At the BLYP level, L11 PtCu in R-3m shows a volume of 14.9 Å³ per atom.
At the PBE+D3(BJ) level, monoclinic MgSn5O6 in Pm shows a volume of 18.0 Å³ per atom.
According to HSE06@PBE, tetragonal ordered Mg0.5Zn0.5S in P-4m2 has a computed E_gap of 3.79 eV.
According to WC, monoclinic ordered Hf0.25Ti0.75O2 in C2/m (remark: doubtful) has an effective mass of electrons of 0.92 m0.
According to PET-OMAD-S (machine-learned potential), Mg6S3Te2Se in P31m has a volume of 26.3 Å³ per atom.
According to rev-vdW-DF2, orthorhombic CaSSe4 in Pmn21 has a volume of 33.2 Å³ per atom.
At the PW91 level, rhombohedral Mg2SeSO2 in R3m (remark: doubtful: it includes the strain energy of another functional's geometry) shows an E_f of -1.17 eV atom⁻¹.
In the lab, unstrained GaSb (zinc blende, F-43m) shows a highest zone-centre phonon of 225.6 cm⁻¹ (Raman scattering). At the MACE-MPA-0+D3(BJ) (machine-learned potential) level, zinc-blende gallium antimonide in F-43m (biaxial ε∥ = +0.8%, (110) plane) (remark: without LO-TO splitting) shows a highest Γ-point phonon frequency of 207 1/cm.